Calculated properties

Formula  Space group  Case  Method  Remark  Result  measured
W₂RuPt  P4/mmm  -  DFT-r2SCAN  -  density of states within about 0.2 eV of the Fermi level 0.477 states/eV per atom; mean Fermi velocity 6.365 10⁵ m/s; shear modulus (Hill average) 177.5 GPa; Young's modulus (Hill average) 451.4 GPa; elastic constant C11 467.5 GPa; elastic constant C12 298.7 GPa  -
Na2Ga2S3Se  R3m  -  r²SCAN+D3(BJ)  -  formation energy -0.33 eV per atom  -
CSi₃  R3m  -  DFT-r2SCAN  without LO-TO splitting  highest zone-center phonon frequency 769 cm⁻¹  -
Ag₂HgGeS₄  I-4  -  MS1  -  mean electron effective mass 0.11 electron masses  -
Zn3PCl2I  Pm  -  DFT-r2SCAN  -  static dielectric constant 8.6  -
Cd₂OTe  P3m1  P = 1 GPa  DFT-PBEsol  -  volume 23.3 Å³ per atom  -
scheelite-type ScVO₄  I4₁/a  -  HSEsol  -  computed band gap 3.87 eV  ScVO4 (I41/amd): optical gap = 3.49 eV (77 K, lowest band of the luminescence excitation spectrum)
TaIr₂Cu  P4/mmm  -  DFT-HSE06  -  computed band gap 0.00 eV  -
CdY₂Ag  P4/mmm  -  DFT-r2SCAN  -  volume 25.0 Å³ per atom  -
Hf4N3O  Cmmm  -  r²SCAN+SOC  -  density of states within about 0.2 eV of the Fermi level 0.325 states/eV per atom  -
spinel TiS₂  -  -  DFT-PBEsol  -  volume 18.5 Å³ per atom  TiS2 (C2/m): volume = 39.12 Å³/atom (diffraction)
Ba₅SSe₄  Immm  -  DFT (LDA)  doubtful: it includes the strain energy of another functional's geometry  formation energy -2.08 eV per atom  -
Ba2In2O5  Ima2  +1.2% uniaxial strain along [100]  DFT-PBEsol  -  volume 16.8 Å³ per atom  unstrained Ba2In2O5 (Ima2): volume = 16.97 Å³/atom (diffraction)
Sr₅Mg  R32  -  MACE-MPA-0 (machine-learned potential)  -  volume 48.8 Å³ per atom  -
RbKO₂  C2/c  -  B1WC  -  computed band gap 3.64 eV  -
TiCuCoAl  F-43m  -  DFT (LDA)  -  density of states within about 0.2 eV of the Fermi level 0.879 states/eV per atom; mean Fermi velocity 2.464 10⁵ m/s  -